First-principles data

With PET-OMat-S+D3(BJ) (machine-learned potential), we obtain for AsOF (Cc) a volume per atom of 16.8 Å3/atom. With PET-MAD-S 1.6 (machine-learned potential), we obtain for Zn6Si2NF (Fm-3m) a formation energy per atom of 0.24 eV/atom. Calculations on CrMn2Co (Fm-3m) (+1.6% biaxial strain in the (110) plane) with PET-OMat-S (machine-learned potential) yield an energy difference ΔE with respect to the unstrained lattice of 5.631 meV atom⁻¹ and a mean in-plane normal stress in the tension-positive convention of 4.715 GPa. Calculations on Mo4AgGeC2 (P-6m2) with MACE-MPA-0 (machine-learned potential) yield a single-crystal elastic constant C44 of 72.50 GPa, a polycrystalline Poisson's ratio ν (Hill average) of 0.334, a vL (polycrystal) of 5.368 km s⁻¹, a transverse wave speed cT in a polycrystalline solid of 2.683 km s⁻¹ and an elastic Debye temperature θD of 377.2 K. Calculations on Na2TaVS4 (P-62m) with PBEsol yield an electron band mass of 0.68 mₑ. With optB86b-vdW, we obtain for V2Sn2S7Se (P3m1) (in the Nb2Sn2S7Se lattice) a magnetization M of 0.17 μB per atom. With r2SCAN, we obtain for Nb3TiSi2Sn2 (P-3m1) (P-3m1 ordering, 20% unlike pairs) a formation energy per atom of -0.28 eV/atom. With HSE06, we obtain for YLuIn2O6 (P-3m1) a calculated smallest direct gap of 3.753 eV. With PBEsol, we obtain for TbCuAs2 (P4/nmm) (-0.75% biaxial strain in the (001) plane) a unit cell dimension a of 3.852 Å, a cell length c of 9.585 Å, a calculated density of 8.693 g/cm3, an average nearest-neighbor distance ⟨dNN⟩ of 2.639 Å, a minimum first-shell distance around Tb of 2.892 Å and a longest Tb bond length in the first coordination shell of 3.170 Å. As measured, unstrained TbCuAs2 (P4/nmm) has a = 3.901, c = 9.901 Å (293 K, diffraction). Calculations on V4Pd3Pt (Fmm2) with SOGGA yield a calculated energy band gap of 0.00 eV. With MACE-MPA-0+D3(BJ) (machine-learned potential), we obtain for Y2AsPO6 (R3m) a single-crystal elastic constant C44 of 19.89 GPa, a polycrystalline Poisson's ratio ν (Hill average) of 0.388, a vL (polycrystal) of 5.296 km s⁻¹, a transverse wave speed cT in a polycrystalline solid of 2.262 km s⁻¹ and an elastic Debye temperature θD of 294.4 K. With DSH, we obtain for TiSHI (R3m) a calculated energy band gap of 1.68 eV. Calculations on MgZn3SeTe3 (R3m) (in the MgCd3SeTe3 lattice) with PET-MAD-S 1.6+D3(BJ) (machine-learned potential) yield a single-crystal elastic constant C44 of 16.36 GPa, a polycrystalline Poisson's ratio ν (Hill average) of 0.173, a vL (polycrystal) of 3.330 km s⁻¹, a transverse wave speed cT in a polycrystalline solid of 2.095 km s⁻¹ and an elastic Debye temperature θD of 215.4 K. With PBEsol, we obtain for W4AuGeC2 (P-6m2) a single-crystal elastic constant C33 of 373.6 GPa, a single-crystal elastic constant C44 of 93.70 GPa, a polycrystalline Poisson's ratio ν (Hill average) of 0.346, a vL (polycrystal) of 4.864 km s⁻¹, a transverse wave speed cT in a polycrystalline solid of 2.357 km s⁻¹ and an elastic Debye temperature θD of 331.8 K. Calculations on C2Sb2O6S2 (C2/c) (at 6 GPa) with r2SCAN+D3(BJ) yield a calculated energy band gap of 1.88 eV. With r2SCAN, we obtain for pyrochlore yttrium ruthenate a volume per atom of 11.9 Å3/atom. Calculations on Sc4AlInSi4 (P4/m) (shear strain of +6.75% between the [110] and [001] directions) with r2SCAN yield an average nearest-neighbor distance ⟨dNN⟩ of 2.556 Å, a minimum first-shell distance around Al of 2.577 Å and a longest Al bond length in the first coordination shell of 2.579 Å. With r2SCAN, we obtain for MgCdZnHgTe4 (Pmm2) (uniaxial [010] strain of +2%, laterally clamped) an electron band mass of 0.09 mₑ. With r2SCAN, we obtain for Na3NbS2Se2 (Cmm2) (remark: doubtful) a hole eff. mass (directional harmonic avg.) of 4.593 mₑ. Calculations on C12H12N2Te2 (P-1) (P = 1.5 GPa) with rVV10 yield an electron band mass of 0.82 mₑ. Calculations on AuCl3 (gold trichloride) (P21/c) (biaxially strained by +1% in the (001) plane) with rev-vdW-DF2 (remark: doubtful) yield a hole eff. mass (directional harmonic avg.) of 1.980 mₑ. With LDA, we obtain for Fe2PtMnNi4 (P4/mmm) a formation energy per atom of -0.01 eV/atom. Calculations on V7Mo2 (C2/m) with PET-MAD-S 1.6 (machine-learned potential) yield a volume per atom of 14.0 Å3/atom. With LDA, we obtain for cubic perovskite barium titanium oxide (P = 8 GPa) an electron band mass of 0.53 mₑ. Measurements on BaTiO3 (P4mm) at ambient pressure find an electron mass of 6.5 m_e. Calculations on Hf2MoPb (P4/mmm) with RPA@r2SCAN yield a formation energy per atom of -0.11 eV/atom. Calculations on BeMg6Te7 (R3) with HSE06 yield a calculated smallest direct gap of 3.319 eV and a hole eff. mass (directional harmonic avg.) of 0.412 mₑ. With HSE06, we obtain for In3GaAs4 (Amm2) (+3% biaxial strain in the (001) plane) a volume per atom of 29.5 Å3/atom. Calculations on monoclinic yttrium(III) oxide (C2/m) with PBEsol yield a strong-absorption onset (α = 10 μm⁻¹) of 4.898 eV, a reflectivity R(λ = 589 nm) of 13.89 %, a refractive index at 589 nm of 2.188, an optical extinction coefficient at a wavelength of 589 nm of 0.000, a refractive index at 193 nm of 2.809 and an optical extinction coefficient at a wavelength of 193 nm of 1.003. As measured, it has a refractive index of 1.97 (B-type, at 589 nm, only one index listed). With GW (G₀W₀@r2SCAN), we obtain for Ga4TaNb3O16 (C2) (ε_[001] = -1.2%, uniaxial) a calculated energy band gap of 5.00 eV. Calculations on SrCa3O4 (Pm-3m) with DD-r2SCANH yield a calculated smallest direct gap of 6.199 eV. With rVV10, we obtain for InSbSe4 (P-1) a volume per atom of 27.5 Å3/atom. Calculations on Co4NiCu (P3m1) with LDA yield a formation energy per atom of 0.05 eV/atom.